DFT results

compound; symmetry; system; theory; result; experiment
rhombohedral Pb2SeTe; R-3m; -; PBE; computed direct band gap 0.466 eV; PbSe0.5Te0.5 (alloy, Fm-3m): band gap = 0.3 eV (300 K, optical gap)
hexagonal NbSSe; P63mc; -; PBE+D3(BJ); density of electronic states g(E) within roughly 0.2 eV on either side of the Fermi level 0.905 states/eV per atom; -
hexagonal titanium rhenium sulfide (TiReS4); P-6m2; on the lattice of WReS4; PBE+D3(BJ); "density of electronic states g(E) within roughly 0.2 eV on either side of the Fermi level 0.738 states/eV per atom; spin polarization near EF 23.19 %; maximum spin magnetic moment on a single atom 0.374 μ_B"; -
orthorhombic SnGeO4; Pnc2; -1.5% biaxial strain in the (001) plane; r2SCAN; "length of lattice vector a 4.932 Å; lattice parameter b 4.489 Å; lattice parameter c 5.626 Å; crystallographic density Dx 6.808 g/cm³; mean distance to the closest neighbouring atom 1.879 Å; minimum first-shell distance around O 1.840 Å"; -